Computed values

C16H8S3 (space group P212121, No. 19)
functional: SCC-DFTB+LJ (tight binding)
remark: doubtful
electron effective mass: 9.25 m_0

KInF3 (space group R-3, No. 148)
functional: SevenNet-l3i5 (machine-learned potential)
G_VRH: 10.62 GPa
Young's modulus (Voigt–Reuss–Hill average): 28.46 GPa
elastic stiffness c11: 50.48 GPa
elastic stiffness c12: 28.20 GPa
elastic stiffness c13: 19.85 GPa
elastic stiffness c33: 36.83 GPa

Sc2AsSb (space group R-3m)
functional: r²SCAN
enthalpy of formation: -1.35 eV/atom

Ca2ZnSn (space group Fm-3m)
functional: r²SCAN
bulk modulus B0: 39 GPa

Hf4Ga2S (space group C2/m, No. 12)
functional: PET-OMat-S (machine-learned potential)
remark: without LO-TO splitting
ω_max(Γ): 372 cm-1

Pd2Co3In3 (space group P-62m)
functional: MACE-MPA-0 (machine-learned potential)
remark: without LO-TO splitting
ω_max(Γ): 268 cm-1

Pb3ZnSe2Te2 (space group Pmm2, No. 25)
functional: HSE06
theoretical min. direct gap: 0.902 eV

ordered Ta0.5Nb0.5ZrSe3Te (space group P3m1, No. 156)
functional: PET-OMAD-S (machine-learned potential)
remark: doubtful: it includes the strain energy of another functional's geometry
enthalpy of formation: -0.96 eV/atom

Mo4MnGaSe8 (space group F-43m), -3% biaxial strain in the (111) plane
functional: LDA
remark: doubtful: the smearing may have much effect on the result
total magnetic moment per atom: 0.28 μB/atom

ordered Al0.5Ga0.5P0.25As0.75 (space group F-43m, No. 216)
functional: PET-OMAD-S (machine-learned potential)
G_VRH: 37.55 GPa
Young's modulus (Voigt–Reuss–Hill average): 95.26 GPa
elastic stiffness c11: 101.6 GPa
elastic stiffness c12: 52.02 GPa
elastic stiffness c44: 49.63 GPa
Poisson's ratio νH in the Hill approximation: 0.268

C16H8O3 (space group P212121, No. 19)
functional: rVV10
atomic volume: 9.8 Å³/atom

C5H11NO5 (space group Cc, No. 9), at a pressure of 6 GPa
functional: CHGNet 0.3.0+D3(BJ) (machine-learned potential)
atomic volume: 6.6 Å³/atom
observed: C5H11NO5 (Cc) at ambient pressure: volume = 8.36 Å³/atom (122 K, diffraction)

PdPt3Si4 (space group Cc)
functional: GGA-PBEsol
theoretical VBM–CBM gap: 0.00 eV

AuCd2 (space group Immm, No. 71)
functional: HSE06
density of states within about 0.2 eV of the Fermi energy: 0.245 states/eV per atom
avg. Fermi velocity vF: 14.80 10⁵ m/s

YNaO2 (space group P63/mmc, No. 194), with the lattice vectors of YAgO2
functional: PBE0
theoretical VBM–CBM gap: 4.17 eV

K4NiO4 (space group C2/m, No. 12), ↑↓↑↓ spin stacking of (110) planes
functional: GGA-PBEsol
atomic volume: 17.2 Å³/atom